When Zr2CoAs2 (P63/mmc) is calculated with DFT-PBEsol, the cell volume per atom is 16.9 Å³/atom.
When HgP₂ (Pna2₁) is calculated with DFT-HSE06, the computed lowest direct bandgap is 2.09 eV.
We ran DFT-r2SCAN on a (100)-oriented surface of Pt₂P₂S₃ (C2/c) and found that its surface energy σ is 0.05 J/m².
We ran DFT-HSE06 on GaN (P4₂/mnm) and found that its cell volume per atom is 11.9 Å³/atom. In the lab, GaN (P63mc) shows a volume of 11.52 Å³/atom (diffraction).
We ran r²SCANh, of the electrons alone, at long wavelengths on MgZn₃Si₃As₆S (R3) and found that its birefringence δ is 0.003 and its refractive index is 2.946.
When CuBe2 (I4/mmm) (spin-orbit: if heavy) is calculated with anisotropic Eliashberg theory in r²SCAN, the T_c (anisotropic Eliashberg, r2SCAN, any SOC correction included) is 0.0 K.
We ran DFT-r2SCAN on a (211)-oriented surface of HfMo₂ (Fd3̄m) and found that its vacuum work function is 3.89 eV.
When wurtzite CuCl is calculated with DFT-r2SCAN (remark: without LO-TO splitting), the top zone-centre optical mode is 265 cm⁻¹. In experiments on CuCl (F-43m), the highest zone-centre phonon is 166 cm⁻¹ (4.2 K, inelastic neutron scattering).
We ran r²SCAN+U on CuPd3O4 (Pnnm) and found that its energy above the lowest-energy combination of other phases is 3 meV atom⁻¹.
When ReMnB2 (Pmc21) is calculated with DFT-r2SCAN, the cell volume per atom is 9.4 Å³/atom.
We ran r²SCAN+rVV10 on Ir₂GaAl (Fm3̄m) and found that its crystallographic density D_x is 14.78 g/cc, its energy above the lowest-energy combination of other phases is 11 meV atom⁻¹, its atomisation energy per atom is 6.21 eV/atom and its N(E_F) is 0.23 per eV per atom.
When CsVN₂ (C2/c) is calculated with DFT-r2SCAN, the cell volume per atom is 22.8 Å³/atom.
When In3GaP4 (Pmn21) is calculated with DFT-HSE06, the computed energy band gap is 1.67 eV. When In0.75Ga0.25P (P63mc) is measured, the band gap is 1.6 eV (nanostructure, 10 K, photoluminescence assigned to band-to-band emission).
We ran DFT-r2SCAN on a (100)-oriented surface of TlAlO₃ (Pnma) and found that its surface energy σ is 1.23 J/m².
When ZnGeN₂ (P4̄m2) (temperature: 300, grain: 20) is calculated with Boltzmann equation in PET-MAD, on a structure that the potential relaxed and DFT didn't, the MLIP-BTE ⟨κ_lat⟩ at room temperature is 71.86 W/(m·K), the κ_L along the highest-κ_L direction (BTE, MLIP, 300 K) is 75.82 W/(m·K), the κ_L along the lowest-κ direction at room temperature (MLIP, BTE) is 63.93 W/(m·K), the κ_L,max/κ_L,min at room temperature (MLIP, BTE) is 1.19, the MLIP-BTE average κ_lat at room temperature with no isotope scattering is 85.67 W/(m·K) and the average phonon linewidth as a percentage of frequency at room temperature from a BTE calculation with a machine learning potential (MLP) is 0.45 %.
When V₁₃O₁₆ (I4̄3m) is calculated with DFT-r2SCAN, the maximum local magnetic moment is 1.81 Bohr magnetons, the magnetization is 0.00 T, the unsigned degree of spin polarisation at E_F is 0.00 % and the min(E_non-FM) − E_FM is -222.2 meV per magnetic atom.